formula & symmetry & system & theory & remark & result & expt. \\
\hline
orthorhombic Bi$_{2}$GeO$_{5}$ & Cmc2$_{1}$, #36 & (100) in-plane biaxial strain of -2% & r²SCAN & - & average volume per atom 14.3 A^3/atom & unstrained Bi2GeO5 (Cmc21): volume = 14.46 Å³/atom (diffraction) \\
tetragonal CaCuSb$_{2}$ & P4/nmm, #129 & - & GGA-PBEsol & - & average volume per atom 22.9 A^3/atom & - \\
triclinic C$_{18}$H$_{12}$Br$_{4}$ & P$\bar{1}$, #2 & - & rVV10 & - & formation enthalpy -0.07 eV/atom & - \\
chalcopyrite AgAlS2 & I-42d & -2% biaxial strain in the (100) plane & AM05 & - & average volume per atom 20.5 A^3/atom & unstrained AgAlS2 (I-42d): volume = 20.80 Å³/atom (diffraction) \\
hexagonal TiTa$_{2}$ & P6$_{3}$/mmc, #194 & - & r²SCAN & - & N(E) within ~0.4 eV of E$_{F}$ 1.606 states/eV per atom & - \\
Mn5Au & Cmmm & - & GGA-PBEsol & - & N(E) within ~0.4 eV of E$_{F}$ 1.109 states/eV per atom; G$_{H}$ 111.3 GPa; Young's modulus (Voigt–Reuss–Hill average) 264.8 GPa; maximum zone-centre phonon frequency ω$_{max}$ of the modelled cell 264.7 cm⁻¹; largest atomic spin magnetic moment 2.748 μ_B; Poisson's ratio (Hill) 0.190 & - \\
monoclinic Nb$_{2}$V$_{2}$Pt & Pm, #6 & Pm site ordering, fraction of unlike pairs = 55% & LDA & - & N(E) within ~0.4 eV of E$_{F}$ 1.164 states/eV per atom & - \\
FeNi6Sb & P4/mmm & - & LDA & - & magnetization M 0.64 μB/atom & - \\
monoclinic K$_{2}$AgAuSe$_{2}$ & C2/m, #12 & - & r²SCAN+D3(BJ) & - & calculated smallest valence-to-conduction band gap at the same k-point 2.626 eV & - \\
rhombohedral In$_{3}$Ga$_{4}$Sb$_{3}$As$_{4}$ & R3m, #160 & -3% biaxial (10$\bar{1}$0) strain at constant perpendicular cell length & r²SCAN & - & total energy per atom referenced to zero strain 23.49 meV/atom; half-trace of the in-plane stress tensor (compression negative) -4.733 GPa & - \\
orthorhombic Pt$_{5}$Al & Cmmm, #65 & - & PET-OMat-S (machine-learned potential) & - & G$_{H}$ 61.43 GPa; Young's modulus (Voigt–Reuss–Hill average) 168.9 GPa; Poisson's ratio (Hill) 0.375; longitudinal sound speed in the polycrystalline material 4.104 km/s; transverse elastic wave velocity in the polycrystal 1.838 km/s; Debye temperature derived from elastic moduli 248.9 K & - \\
tetragonal V$_{2}$CrIr$_{9}$ & P4/mmm, #123 & - & r²SCAN & - & spin polarization near the Fermi level 31.90 %; G$_{H}$ 225.9 GPa; Young's modulus (Voigt–Reuss–Hill average) 552.6 GPa; elastic modulus C$_{11}$ 555.7 GPa; elastic modulus C$_{12}$ 219.7 GPa; elastic modulus C$_{13}$ 220.7 GPa & - \\
Fe4PtPd2Ni3 & P4mm & - & MACE-MPA-0 (machine-learned potential) & - & elastic modulus C$_{44}$ 101.9 GPa; Poisson's ratio (Hill) 0.328; longitudinal sound speed in the polycrystalline material 5.151 km/s; transverse elastic wave velocity in the polycrystal 2.606 km/s; Debye temperature derived from elastic moduli 370.3 K & - \\
RbCuC2 & P42/mmc & - & SevenNet-0 (machine-learned potential) & - & formation enthalpy 0.20 eV/atom & - \\
tetragonal Co$_{5}$Cu$_{2}$Al$_{7}$ & P4/mmm, #123 & - & r²SCAN & - & N(E) within ~0.4 eV of E$_{F}$ 0.382 states/eV per atom & - \\
trigonal Nb$_{3}$WC$_{2}$N$_{2}$ & P3m1, #156 & - & r²SCAN & - & average volume per atom 10.7 A^3/atom & - \\
trigonal AlAsSiS & P3m1, #156 & (0001) in-plane biaxial strain of +0.5% & rMGGAC & - & onset energy of strong light absorption (abs. coeff. 10/μm) 3.183 eV; reflectance (589 nm) 22.52 %; n(589 nm) 2.806; absorption index k at 589 nm 0.000; n(193 nm) 2.156; absorption index k at 193 nm 1.751 & - \\
hexagonal NaRbLa$_{2}$O$_{4}$ & P$\bar{6}$m2, #187 & - & GW (G0W0@r²SCAN) & - & calculated smallest valence-to-conduction band gap at the same k-point 5.324 eV & - \\
half-Heusler ErNiSb & F$\bar{4}$3m, #216 & (110) in-plane biaxial strain of +1% & GGA-PBEsol & - & magnetization M 0.95 μB/atom & - \\
tetragonal IrPtPd$_{4}$Au$_{2}$ & I4/mmm, #139 & - & PET-OMat-S (machine-learned potential) & without LO-TO splitting & maximum zone-center phonon frequency (no LO-TO splitting) 190 cm⁻¹ & - \\
C6H4ClNO2 & P-1 & - & HSE06+D3 & - & average volume per atom 11.2 A^3/atom & volume = 11.01 Å³/atom (90 K, diffraction) \\
tetragonal Hg$_{2}$SiSe$_{4}$ & I$\bar{4}$2m, #121 & - & MACE-MPA-0 (machine-learned potential) & without LO-TO splitting & maximum zone-center phonon frequency (no LO-TO splitting) 387 cm⁻¹ & - \\
rhombohedral Mg$_{2}$ScPd$_{9}$ & R$\bar{3}$m, #166 & - & GGA-PBEsol & - & average volume per atom 16.6 A^3/atom & - \\
monoclinic Bi$_{3}$SbSe$_{3}$ & P2$_{1}$/m, #11 & - & PET-OMAD-S (machine-learned potential) & - & K$_{0}$ 25 GPa & - \\